Calculated properties

TiNbAlC in P63mc by PET-OMAD-S (machine-learned potential) -> volume 13.9 Å^3/atom
Ba6SSe3Te2 in C2/m, monoclinic by DFT-PBEsol -> volume 36.7 Å^3/atom
AlGeS2 in R-3m by PET-OMAD-S (machine-learned potential) -> volume 19.5 Å^3/atom
cesium bismuth bromide (Cs3Bi2Br9) in P-3m1, trigonal by DFT-HSE06 -> volume 41.2 Å^3/atom [experiment: volume 38.79 Å³/atom (diffraction)]
ordered Mg0.5Cd0.5PbN2 in I-4, tetragonal by DFT-PBEsol -> volume 15.9 Å^3/atom
Na2AuCoO4 in Cm, +1.5% biaxial strain in the (100) plane by r²SCAN+rVV10 -> volume 13.8 Å^3/atom
TaAu4 in I4/m, tetragonal by PET-MAD-S 1.6 (machine-learned potential) -> volume 17.3 Å^3/atom
Ti3Co2In3 in P-62m, hexagonal by DFT-HSE06 -> volume 16.2 Å^3/atom
VRhSn in F-43m, cubic by DFT (LDA) -> volume 17.4 Å^3/atom
MgCN2 in R-3m, +1% biaxial strain in the (11-20) plane by PET-MAD-S 1.6 (machine-learned potential) -> volume 11.0 Å^3/atom
Sc2AlN3 in P21/m, monoclinic by PET-OMAD-S (machine-learned potential) -> volume 10.2 Å^3/atom
Nb3VSn2 in Amm2, orthorhombic by DFT-r2SCAN -> volume 18.4 Å^3/atom